Computed values

Formula & Space group & measured & Method & Theoretical band gap [eV] \\
\hline
HgSnS₃ & #11 & - & HSE06 & 1.21 \\
SrSbO₂Cl & #63 & - & HSE06 & 4.25 \\
BiZrO₄ & #2 & - & r2SCANh & 2.27 \\
Ca₂Ge₃O₈ & #12 & - & HSE06 & 5.03 \\
Y₂BeO₄ & #62 & - & DD-r2SCANH with spin-orbit coupling & 7.10 \\
LaIr₂As₂ & #129 & - & PBEsol & 0.00 \\
CaHf(BO₃)₂ & #148 & - & PBE0 & 7.75 \\
Bi₂O₂S & #139 & - & DD-r2SCANH with spin-orbit coupling & 1.41 \\
Zr₂O(AsO₄)₂ & #12 & - & DD-r2SCANH with spin-orbit coupling & 7.94 \\
ScFeGe₂ & #55 & - & r2SCAN & 0.00 \\
BiSc3S6 & Fdd2 & - & HSE06 & 2.30 \\
ZnInCl₃ & #1 & - & HSE06 & 4.12 \\
BaZrTeO6 & P-31c & - & r2SCAN & 3.51 \\
NbCuGe & #62 & - & r2SCAN & 0.00 \\
pyrochlore Y2Hf2O7 & Fd-3m & - & HSE06 & 4.77 \\
Sc₄CoRu₃ & #139 & - & r2SCAN & 0.00 \\
PbSn(BO₃)₂ & #148 & - & HSE06 & 5.00 \\
Sr₂Ti₃O₈ & #12 & - & r2SCAN+U & 2.40 \\
Cu₂GeTe₂Se & #9 & - & r2SCAN & 0.00 \\
BaCuScS₃ & #63 & band gap 2.06 eV (powder, diffuse reflection spectroscopy) & r2SCAN+rVV10 & 1.03 \\
CuIn₂AsTe₂ & #9 & - & HSE06 & 0.69 \\
NaTlO & #186 & - & HSE06 & 1.66 \\
TlYSe4 & P4/nbm & - & HSE06 & 1.08 \\
AgMgGaSe₃ & #8 & - & DD-RSH-CAM with spin-orbit coupling & 1.85 \\